{"compound": "AlRhU", "space_group": "P-62m, No. 189", "system": "+2.25% strain along [0001], no Poisson relaxation", "method": "TM", "average DOS within approximately ±0.2 eV of the Fermi level [states/eV per atom]": 1.234, "spin polarization near the Fermi level [%]": 44.19, "maximum site-projected spin moment [μB]": 1.967, "experiment": "unstrained AlRhU (ZrNiAl type, P-62m): ordered moment = 0.94 μB (for U, polarized neutron diffraction)"}
{"compound": "Al3IrTa2", "space_group": "P6_3/mmc, No. 194", "system": "at 4 GPa", "method": "DFT-r2SCAN", "volumetric strain [%]": -1.891}
{"compound": "Ni3Fe8Mn", "space_group": "Pmmm, No. 47", "method": "PBEsol+SOC", "average DOS within approximately ±0.4 eV of the Fermi level [states/eV per atom]": 1.053, "maximum site-projected spin moment [μB]": 3.105, "maximum absolute site-resolved orbital moment m_orb [μB]": 0.068}
{"compound": "UNi2Si2", "space_group": "P4/nmm", "method": "DFT-r2SCAN", "remark": "doubtful", "E_f [eV atom⁻¹]": -0.68}
{"compound": "C6H10N2O4", "space_group": "Ibam, No. 72", "system": "at 1.5 GPa", "method": "rVV10", "atomic volume [Å³ per atom]": 7.6, "experiment": "C6H10N2O4 (Ibam) at ambient pressure: volume = 8.17 Å³/atom (293 K, diffraction)"}
{"compound": "ordered Ta0.5Nb0.5As", "space_group": "Imm2, No. 44", "system": "biaxial ε∥ = -1.2%, (001) plane", "method": "DFT-r2SCAN", "atomic volume [Å³ per atom]": 17.3}
{"compound": "GaScY6N8", "space_group": "P2/m, No. 10", "system": "(001) biaxial strain, ε∥ = +3%, ε⊥ = 0", "method": "DFT-PBEsol", "remark": "doubtful: the gap is so narrow that the bands may be inverted", "me* [m_e]": 0.20}
{"compound": "BiAgSr", "space_group": "P-6m2, No. 187", "method": "WC", "E_f [eV atom⁻¹]": -0.58}
{"compound": "CdCl2-type CoCl2", "method": "DFT-HSE06", "calculated band gap Eg [eV]": 4.09, "experiment": "optical gap = 3.35 eV (single crystal, charge-transfer absorption edge)"}
{"compound": "Pd3Ru", "space_group": "Pm-3m, No. 221", "method": "DFT-PBEsol", "bulk elastic modulus [GPa]": 238}
{"compound": "Ni2Mn3PtFe2", "space_group": "R3m, No. 160", "method": "DFT-r2SCAN", "net spin moment [Bohr magnetons per atom]": 2.36}
{"compound": "Ba3GaO4F", "space_group": "I4/mcm", "method": "DFT-PBEsol", "E_f [eV atom⁻¹]": -2.76}
{"compound": "CuZnHgBSe4", "space_group": "I-4", "method": "DFT-PBEsol", "E_f [eV atom⁻¹]": -0.27}
{"compound": "Sn2MgCl6", "space_group": "C2/m, No. 12", "method": "G0W0+BSE", "Eb (lowest direct exciton) [eV]": 0.637, "optical gap (lowest bright exciton) [eV]": 4.366, "n(589 nm) with excitonic effects": 2.159}
{"compound": "Cu3AgZn2Si2S8", "space_group": "C2", "method": "DFT-PBEsol", "directionally averaged hole effective mass (harmonic mean) [m_e]": 0.488}
{"compound": "La4Zn2In", "space_group": "R-3m", "method": "DFT-r2SCAN", "bulk elastic modulus [GPa]": 38}
{"compound": "RuW2", "space_group": "P-3m1, No. 164", "system": "same cell size and shape as V2Ru", "method": "rVV10", "average DOS within approximately ±0.2 eV of the Fermi level [states/eV per atom]": 0.913}
{"compound": "AlBi2MnO6", "space_group": "R3, No. 146", "method": "DFT-r2SCAN", "atomic volume [Å³ per atom]": 11.8}
{"compound": "Lu2SSe2", "space_group": "Immm", "system": "-2% uniaxial strain along [001]", "method": "DFT-PBEsol", "calculated direct band gap [eV]": 1.264}
{"compound": "VOCl2", "space_group": "C2/m, No. 12", "method": "r2SCAN+rVV10", "E_f [eV atom⁻¹]": -1.95, "experiment": "VOCl2 (Immm): formation enthalpy = -165 kcal/mol (298 K)"}
{"compound": "KBa2O6Br", "space_group": "R-3", "method": "DFT-PBEsol", "me* [m_e]": 0.66}
{"compound": "Cu2HgTiS4", "space_group": "I-42m", "method": "WC", "remark": "doubtful", "directionally averaged hole effective mass (harmonic mean) [m_e]": 0.622}
{"compound": "C5FeSe5", "space_group": "C2/c", "system": "+2% biaxial strain in the (100) plane, other dimensions held", "method": "DFT-HSE06", "calculated band gap Eg [eV]": 2.27}
{"compound": "PbS", "space_group": "Amm2, No. 38", "system": "biaxial ε∥ = +1%, (001) plane", "method": "sX-LDA", "calculated direct band gap [eV]": 0.822, "experiment": "unstrained PbS (rocksalt, Fm-3m): smallest direct gap = 0.41 eV (300 K)"}
{"compound": "Zn2Pd3NiCa4", "space_group": "C2, No. 5", "method": "PET-OMat-S (machine-learned potential)", "atomic volume [Å³ per atom]": 21.2}
{"compound": "HgZnTe2", "space_group": "Pm", "method": "DFT-r2SCAN", "⟨dNN⟩ (Hg site, 4-fold coordination) [Å]": 2.831}
{"compound": "Pt3Ag5", "space_group": "R-3m", "method": "PET-MAD-S 1.6 (machine-learned potential)", "bulk elastic modulus [GPa]": 136}
{"compound": "Zn3Au2Ni3", "space_group": "P-4m2, No. 115", "method": "DFT-PBEsol", "calculated band gap Eg [eV]": 0.00}
{"compound": "Cd2Hg2Zn4SeS7", "space_group": "Pm", "system": "+1.5% shear strain between [010] and [001]", "method": "DFT-r2SCAN", "calculated band gap Eg [eV]": 1.10}
{"compound": "C2H8CdI2N4Se2", "space_group": "P2_1/c, No. 14", "method": "HSE06+D3", "mean radius of the first coordination shell around the selenium site [Å]": 1.876}
{"compound": "Ga5Ir2Ba", "space_group": "Immm, No. 71", "method": "DFT (LDA)", "remark": "doubtful: it includes the strain energy of another functional's geometry", "E_f [eV atom⁻¹]": -0.46}
{"compound": "Pd2Fe5Mn", "space_group": "Pmmm, No. 47", "method": "SevenNet-0 (machine-learned potential)", "remark": "doubtful: it relaxed to a cell whose proportions differ from the given one's by over 8%", "E_f [eV atom⁻¹]": 0.01}